First-principles data

Boltzmann equation in the hybrid HSE06 predicts that tetragonal barium ditelluride in I4/mcm (temperature: 300) has an average lattice thermal conductivity at room temperature from the Boltzmann transport equation (HSE06) of 1.31 W/m·K, a phonon thermal conductivity κ_ph in the direction where it is lowest, from the Boltzmann equation with HSE06 at room temperature of 1.29 W/m·K, a κ_L,max/κ_L,min at room temperature (HSE06, BTE) of 1.02, an average fractional linewidth Γ/ω at room temperature from the HSE06 phonon BTE of 3.00 % and a proportion of lattice thermal conductivity due to interband phonon tunnelling at room temperature (Boltzmann transport, HSE06) of 8.00 %.
Measurements on CuGaTe2 (I-42d) find a thermal conductivity of 7.4 W/(m K) (300 K). Boltzmann equation in the hybrid HSE06 gives chalcopyrite CuGaTe2 in I-42d (temperature: 300) an average lattice thermal conductivity at room temperature from the Boltzmann transport equation (HSE06) of 9.91 W/m·K, a phonon thermal conductivity κ_ph in the direction where it is lowest, from the Boltzmann equation with HSE06 at room temperature of 9.73 W/m·K, a κ_L,max/κ_L,min at room temperature (HSE06, BTE) of 1.05, an average fractional linewidth Γ/ω at room temperature from the HSE06 phonon BTE of 1.10 % and a proportion of lattice thermal conductivity due to interband phonon tunnelling at room temperature (Boltzmann transport, HSE06) of 1.00 %.
Boltzmann equation in the hybrid HSE06 predicts that MgHgZn2S4 in I-42m (temperature: 300) has an average lattice thermal conductivity at room temperature from the Boltzmann transport equation (HSE06) of 4.92 W/m·K, a phonon thermal conductivity κ_ph in the direction where it is lowest, from the Boltzmann equation with HSE06 at room temperature of 4.37 W/m·K, a κ_L,max/κ_L,min at room temperature (HSE06, BTE) of 1.19, an average fractional linewidth Γ/ω at room temperature from the HSE06 phonon BTE of 1.67 % and a proportion of lattice thermal conductivity due to interband phonon tunnelling at room temperature (Boltzmann transport, HSE06) of 2.42 %.
Boltzmann equation in the hybrid HSE06 gives orthorhombic strontium zirconium selenide in Pnma (temperature: 300) an average lattice thermal conductivity at room temperature from the Boltzmann transport equation (HSE06) of 1.38 W/m·K, a phonon thermal conductivity κ_ph in the direction where it is lowest, from the Boltzmann equation with HSE06 at room temperature of 0.82 W/m·K, a κ_L,max/κ_L,min at room temperature (HSE06, BTE) of 2.94, an average fractional linewidth Γ/ω at room temperature from the HSE06 phonon BTE of 2.83 % and a proportion of lattice thermal conductivity due to interband phonon tunnelling at room temperature (Boltzmann transport, HSE06) of 16.48 %.
Boltzmann equation in the hybrid HSE06 predicts that tetragonal Ba3In2O6 in I4/mmm (temperature: 300) has an average lattice thermal conductivity at room temperature from the Boltzmann transport equation (HSE06) of 1.91 W/m·K, a phonon thermal conductivity κ_ph in the direction where it is lowest, from the Boltzmann equation with HSE06 at room temperature of 1.48 W/m·K, a κ_L,max/κ_L,min at room temperature (HSE06, BTE) of 1.44, an average fractional linewidth Γ/ω at room temperature from the HSE06 phonon BTE of 7.69 % and a proportion of lattice thermal conductivity due to interband phonon tunnelling at room temperature (Boltzmann transport, HSE06) of 20.96 %.
Boltzmann equation in the hybrid HSE06 gives monoclinic calcium metavanadate in C2/m (temperature: 300) an average lattice thermal conductivity at room temperature from the Boltzmann transport equation (HSE06) of 3.55 W/m·K, a phonon thermal conductivity κ_ph in the direction where it is lowest, from the Boltzmann equation with HSE06 at room temperature of 1.80 W/m·K, a κ_L,max/κ_L,min at room temperature (HSE06, BTE) of 3.17, an average fractional linewidth Γ/ω at room temperature from the HSE06 phonon BTE of 3.79 % and a proportion of lattice thermal conductivity due to interband phonon tunnelling at room temperature (Boltzmann transport, HSE06) of 11.80 %.
Boltzmann equation in the hybrid HSE06 predicts that KZn4SbO7 in P63mc (temperature: 300) has an average lattice thermal conductivity at room temperature from the Boltzmann transport equation (HSE06) of 5.77 W/m·K, a phonon thermal conductivity κ_ph in the direction where it is lowest, from the Boltzmann equation with HSE06 at room temperature of 5.40 W/m·K, a κ_L,max/κ_L,min at room temperature (HSE06, BTE) of 1.10, an average fractional linewidth Γ/ω at room temperature from the HSE06 phonon BTE of 2.03 % and a proportion of lattice thermal conductivity due to interband phonon tunnelling at room temperature (Boltzmann transport, HSE06) of 6.98 %.
Boltzmann equation in the hybrid HSE06+D3 predicts that monoclinic GeSTe in P21/c (temperature: 300) (remark: relaxed again to a volume 8% smaller than its try's) has an average lattice thermal conductivity at room temperature from the Boltzmann transport equation (HSE06) of 1.29 W/m·K, a phonon thermal conductivity κ_ph in the direction where it is lowest, from the Boltzmann equation with HSE06 at room temperature of 0.76 W/m·K, a κ_L,max/κ_L,min at room temperature (HSE06, BTE) of 2.50, an average fractional linewidth Γ/ω at room temperature from the HSE06 phonon BTE of 2.01 % and a proportion of lattice thermal conductivity due to interband phonon tunnelling at room temperature (Boltzmann transport, HSE06) of 7.03 %.
Boltzmann equation in the hybrid HSE06 predicts that orthorhombic LiN3Si2 in Cmc21 (temperature: 300) has an average lattice thermal conductivity at room temperature from the Boltzmann transport equation (HSE06) of 61.63 W/m·K, a phonon thermal conductivity κ_ph in the direction where it is lowest, from the Boltzmann equation with HSE06 at room temperature of 50.15 W/m·K, a κ_L,max/κ_L,min at room temperature (HSE06, BTE) of 1.37, an average fractional linewidth Γ/ω at room temperature from the HSE06 phonon BTE of 0.39 % and a proportion of lattice thermal conductivity due to interband phonon tunnelling at room temperature (Boltzmann transport, HSE06) of 0.57 %.
Boltzmann equation in the hybrid HSE06 gives tetragonal ordered Mg0.75Zn0.25S in I-42m (temperature: 300) an average lattice thermal conductivity at room temperature from the Boltzmann transport equation (HSE06) of 16.25 W/m·K, a phonon thermal conductivity κ_ph in the direction where it is lowest, from the Boltzmann equation with HSE06 at room temperature of 15.41 W/m·K, a κ_L,max/κ_L,min at room temperature (HSE06, BTE) of 1.08, an average fractional linewidth Γ/ω at room temperature from the HSE06 phonon BTE of 0.76 % and a proportion of lattice thermal conductivity due to interband phonon tunnelling at room temperature (Boltzmann transport, HSE06) of 1.31 %.
Boltzmann equation in the hybrid HSE06 predicts that MgZrO3 in R-3 (temperature: 300) has an average lattice thermal conductivity at room temperature from the Boltzmann transport equation (HSE06) of 8.46 W/m·K, a phonon thermal conductivity κ_ph in the direction where it is lowest, from the Boltzmann equation with HSE06 at room temperature of 8.45 W/m·K, a κ_L,max/κ_L,min at room temperature (HSE06, BTE) of 1.00, a mode-averaged phonon linewidth normalized by frequency at room temperature with the HSE06 hybrid functional of 2.0 % and a fraction of the lattice thermal conductivity due to wave-like tunneling at room temperature with the HSE06 hybrid functional of 4.98 %.
Boltzmann equation in the hybrid HSE06 predicts that hexagonal BCa3O3Sb in P63/mmc (temperature: 300) has an average lattice thermal conductivity at room temperature from the Boltzmann transport equation (HSE06) of 2.12 W/m·K, a phonon thermal conductivity κ_ph in the direction where it is lowest, from the Boltzmann equation with HSE06 at room temperature of 1.98 W/m·K, a κ_L,max/κ_L,min at room temperature (HSE06, BTE) of 1.21, an average fractional linewidth Γ/ω at room temperature from the HSE06 phonon BTE of 6.31 % and a proportion of lattice thermal conductivity due to interband phonon tunnelling at room temperature (Boltzmann transport, HSE06) of 13.65 %.
Boltzmann equation in the hybrid HSE06 predicts that tetragonal MnO6SbSr2 in I4/m (temperature: 300) (remark: without scattering by spins) has an average lattice thermal conductivity at room temperature from the Boltzmann transport equation (HSE06) of 3.73 W/m·K, a phonon thermal conductivity κ_ph in the direction where it is lowest, from the Boltzmann equation with HSE06 at room temperature of 3.21 W/m·K and a κ_L,max/κ_L,min at room temperature (HSE06, BTE) of 1.24.
Boltzmann equation in the hybrid HSE06 gives tetragonal HgMg2S4Zn in I-42m (temperature: 300) an average lattice thermal conductivity at room temperature from the Boltzmann transport equation (HSE06) of 4.93 W/m·K, a phonon thermal conductivity κ_ph in the direction where it is lowest, from the Boltzmann equation with HSE06 at room temperature of 3.70 W/m·K, a κ_L,max/κ_L,min at room temperature (HSE06, BTE) of 1.50, an average fractional linewidth Γ/ω at room temperature from the HSE06 phonon BTE of 1.80 % and a proportion of lattice thermal conductivity due to interband phonon tunnelling at room temperature (Boltzmann transport, HSE06) of 3.00 %.
Boltzmann equation in the hybrid HSE06 predicts that rhombohedral scandium(III) telluride in R-3c (temperature: 300) has an average lattice thermal conductivity at room temperature from the Boltzmann transport equation (HSE06) of 3.87 W/m·K, a phonon thermal conductivity κ_ph in the direction where it is lowest, from the Boltzmann equation with HSE06 at room temperature of 3.19 W/m·K, a κ_L,max/κ_L,min at room temperature (HSE06, BTE) of 1.65, a mode-averaged phonon linewidth normalized by frequency at room temperature with the HSE06 hybrid functional of 1.8 % and a proportion of lattice thermal conductivity due to interband phonon tunnelling at room temperature (Boltzmann transport, HSE06) of 4.54 %.
Boltzmann equation in the hybrid HSE06 predicts that double perovskite barium indium tantalate (temperature: 300) has an average lattice thermal conductivity at room temperature from the Boltzmann transport equation (HSE06) of 5.59 W/m·K, a phonon thermal conductivity κ_ph in the direction where it is lowest, from the Boltzmann equation with HSE06 at room temperature of 5.59 W/m·K, a κ_L,max/κ_L,min at room temperature (HSE06, BTE) of 1.00, an average fractional linewidth Γ/ω at room temperature from the HSE06 phonon BTE of 2.31 % and a proportion of lattice thermal conductivity due to interband phonon tunnelling at room temperature (Boltzmann transport, HSE06) of 6.88 %.
Boltzmann equation in the hybrid HSE06 gives tetragonal ordered Cd0.8Zn0.2Te in I-4 (temperature: 300, grain: 20) an average lattice thermal conductivity at room temperature from the Boltzmann transport equation (HSE06) of 5.13 W/m·K, a phonon thermal conductivity κ_ph in the direction where it is lowest, from the Boltzmann equation with HSE06 at room temperature of 4.89 W/m·K, a κ_L,max/κ_L,min at room temperature (HSE06, BTE) of 1.07, an average fractional linewidth Γ/ω at room temperature from the HSE06 phonon BTE of 1.74 %, a proportion of lattice thermal conductivity due to interband phonon tunnelling at room temperature (Boltzmann transport, HSE06) of 2.18 % and a κ_l,avg (HSE06, T = 300 K, grain size 20 nm) of 1.13 W/m·K.
Boltzmann equation in the hybrid HSE06 predicts that cubic mercury ferrite in Fd-3m (temperature: 300) (remark: without scattering by spins) has an average lattice thermal conductivity at room temperature from the Boltzmann transport equation (HSE06) of 3.86 W/m·K, a phonon thermal conductivity κ_ph in the direction where it is lowest, from the Boltzmann equation with HSE06 at room temperature of 3.86 W/m·K and a κ_L,max/κ_L,min at room temperature (HSE06, BTE) of 1.00.
Boltzmann equation in the hybrid HSE06 predicts that wurtzite magnesium telluride (temperature: 300) has an average lattice thermal conductivity at room temperature from the Boltzmann transport equation (HSE06) of 15.27 W/m·K, a phonon thermal conductivity κ_ph in the direction where it is lowest, from the Boltzmann equation with HSE06 at room temperature of 14.26 W/m·K, a κ_L,max/κ_L,min at room temperature (HSE06, BTE) of 1.21, an average fractional linewidth Γ/ω at room temperature from the HSE06 phonon BTE of 0.94 % and a proportion of lattice thermal conductivity due to interband phonon tunnelling at room temperature (Boltzmann transport, HSE06) of 0.21 %.
Boltzmann equation in the hybrid HSE06 gives tetragonal ordered Hg0.8Cd0.2Se in I-4m2 (temperature: 300) (remark: without scattering by electrons) an average lattice thermal conductivity at room temperature from the Boltzmann transport equation (HSE06) of 1.23 W/m·K, a phonon thermal conductivity κ_ph in the direction where it is lowest, from the Boltzmann equation with HSE06 at room temperature of 1.10 W/m·K and a κ_L,max/κ_L,min at room temperature (HSE06, BTE) of 1.18.
Boltzmann equation in the hybrid HSE06 gives orthorhombic N3TaZn2 in Cmc21 (temperature: 300) an average lattice thermal conductivity at room temperature from the Boltzmann transport equation (HSE06) of 21.86 W/m·K, a phonon thermal conductivity κ_ph in the direction where it is lowest, from the Boltzmann equation with HSE06 at room temperature of 20.47 W/m·K, a κ_L,max/κ_L,min at room temperature (HSE06, BTE) of 1.17, an average fractional linewidth Γ/ω at room temperature from the HSE06 phonon BTE of 0.98 % and a proportion of lattice thermal conductivity due to interband phonon tunnelling at room temperature (Boltzmann transport, HSE06) of 0.87 %.
Boltzmann equation in the hybrid HSE06 gives tetragonal Hg2P4SiSn in I-4 (temperature: 300) an average lattice thermal conductivity at room temperature from the Boltzmann transport equation (HSE06) of 2.94 W/m·K, a phonon thermal conductivity κ_ph in the direction where it is lowest, from the Boltzmann equation with HSE06 at room temperature of 2.68 W/m·K, a κ_L,max/κ_L,min at room temperature (HSE06, BTE) of 1.15, an average fractional linewidth Γ/ω at room temperature from the HSE06 phonon BTE of 1.14 % and a proportion of lattice thermal conductivity due to interband phonon tunnelling at room temperature (Boltzmann transport, HSE06) of 1.74 %.
Boltzmann equation in the hybrid HSE06 predicts that tetragonal ordered In0.75Ga0.25P in I-42m (temperature: 300) has an average lattice thermal conductivity at room temperature from the Boltzmann transport equation (HSE06) of 46.56 W/m·K, a lowest principal lattice thermal conductivity κ_lat at room temperature with the HSE06 hybrid functional of 45.4 W/m·K, a κ_L,max/κ_L,min at room temperature (HSE06, BTE) of 1.04, an average fractional linewidth Γ/ω at room temperature from the HSE06 phonon BTE of 0.25 % and a proportion of lattice thermal conductivity due to interband phonon tunnelling at room temperature (Boltzmann transport, HSE06) of 0.09 %.
Boltzmann equation in the hybrid HSE06 predicts that HgCdTeSe in R3m (temperature: 300) (remark: k-mesh untested) has an average lattice thermal conductivity at room temperature from the Boltzmann transport equation (HSE06) of 1.91 W/m·K, a phonon thermal conductivity κ_ph in the direction where it is lowest, from the Boltzmann equation with HSE06 at room temperature of 1.70 W/m·K and a κ_L,max/κ_L,min at room temperature (HSE06, BTE) of 1.19.
Boltzmann equation in the hybrid HSE06 gives tetragonal AsCuIn2S2 in I-4m2 (temperature: 300) an average lattice thermal conductivity at room temperature from the Boltzmann transport equation (HSE06) of 6.51 W/m·K, a phonon thermal conductivity κ_ph in the direction where it is lowest, from the Boltzmann equation with HSE06 at room temperature of 5.64 W/m·K, a κ_L,max/κ_L,min at room temperature (HSE06, BTE) of 1.23 and an average fractional linewidth Γ/ω at room temperature from the HSE06 phonon BTE of 2.88 %.
Boltzmann equation in the hybrid HSE06+D3 predicts that LuBiTe3 in R3m (temperature: 300) has an average lattice thermal conductivity at room temperature from the Boltzmann transport equation (HSE06) of 2.76 W/m·K, a phonon thermal conductivity κ_ph in the direction where it is lowest, from the Boltzmann equation with HSE06 at room temperature of 1.764 W/m·K, a κ_L,max/κ_L,min at room temperature (HSE06, BTE) of 1.85, an average fractional linewidth Γ/ω at room temperature from the HSE06 phonon BTE of 1.17 % and a proportion of lattice thermal conductivity due to interband phonon tunnelling at room temperature (Boltzmann transport, HSE06) of 2.31 %.
Boltzmann equation in the hybrid HSE06 predicts that monoclinic GaMg2N4Sb in Pc (temperature: 300) has an average lattice thermal conductivity at room temperature from the Boltzmann transport equation (HSE06) of 51.94 W/m·K, a lowest principal lattice thermal conductivity κ_lat at room temperature with the HSE06 hybrid functional of 49.06 W/m·K, a κ_L,max/κ_L,min at room temperature (HSE06, BTE) of 1.13, an average fractional linewidth Γ/ω at room temperature from the HSE06 phonon BTE of 0.44 % and a proportion of lattice thermal conductivity due to interband phonon tunnelling at room temperature (Boltzmann transport, HSE06) of 0.27 %.
In the lab, CaMoO4 (I41/a) shows a thermal conductivity of 3.97 W/(m K) (298 K). Boltzmann equation in the hybrid HSE06 gives scheelite-type CaMoO4 in I41/a (temperature: 300) an average lattice thermal conductivity at room temperature from the Boltzmann transport equation (HSE06) of 2.90 W/m·K, a phonon thermal conductivity κ_ph in the direction where it is lowest, from the Boltzmann equation with HSE06 at room temperature of 2.68 W/m·K, a κ_L,max/κ_L,min at room temperature (HSE06, BTE) of 1.12, an average fractional linewidth Γ/ω at room temperature from the HSE06 phonon BTE of 2.78 % and a proportion of lattice thermal conductivity due to interband phonon tunnelling at room temperature (Boltzmann transport, HSE06) of 12.89 %.
Boltzmann equation in the hybrid HSE06+D3 predicts that rhombohedral Bi2PbTe4 in R-3m (temperature: 300) has an average lattice thermal conductivity at room temperature from the Boltzmann transport equation (HSE06) of 1.87 W/m·K, a phonon thermal conductivity κ_ph in the direction where it is lowest, from the Boltzmann equation with HSE06 at room temperature of 1.44 W/m·K, a κ_L,max/κ_L,min at room temperature (HSE06, BTE) of 1.45, an average fractional linewidth Γ/ω at room temperature from the HSE06 phonon BTE of 1.70 % and a proportion of lattice thermal conductivity due to interband phonon tunnelling at room temperature (Boltzmann transport, HSE06) of 7.00 %.
Boltzmann equation in the hybrid HSE06 gives hexagonal GaO3Sc in P63cm (temperature: 300) an average lattice thermal conductivity at room temperature from the Boltzmann transport equation (HSE06) of 11.86 W/m·K, a phonon thermal conductivity κ_ph in the direction where it is lowest, from the Boltzmann equation with HSE06 at room temperature of 11.75 W/m·K, a κ_L,max/κ_L,min at room temperature (HSE06, BTE) of 1.03, an average fractional linewidth Γ/ω at room temperature from the HSE06 phonon BTE of 1.91 % and a proportion of lattice thermal conductivity due to interband phonon tunnelling at room temperature (Boltzmann transport, HSE06) of 7.15 %.
Boltzmann equation in the hybrid HSE06 predicts that orthorhombic FO7Ta3 in Cmm2 (temperature: 300) has an average lattice thermal conductivity at room temperature from the Boltzmann transport equation (HSE06) of 10.49 W/m·K, a phonon thermal conductivity κ_ph in the direction where it is lowest, from the Boltzmann equation with HSE06 at room temperature of 7.40 W/m·K, a κ_L,max/κ_L,min at room temperature (HSE06, BTE) of 2.25, an average fractional linewidth Γ/ω at room temperature from the HSE06 phonon BTE of 2.71 % and a proportion of lattice thermal conductivity due to interband phonon tunnelling at room temperature (Boltzmann transport, HSE06) of 6.17 %.
Boltzmann equation in the hybrid HSE06 predicts that monoclinic LuMoO4 in C2/c (temperature: 300) (remark: without scattering by spins) has an average lattice thermal conductivity at room temperature from the Boltzmann transport equation (HSE06) of 5.38 W/m·K, a phonon thermal conductivity κ_ph in the direction where it is lowest, from the Boltzmann equation with HSE06 at room temperature of 4.37 W/m·K and a κ_L,max/κ_L,min at room temperature (HSE06, BTE) of 1.39.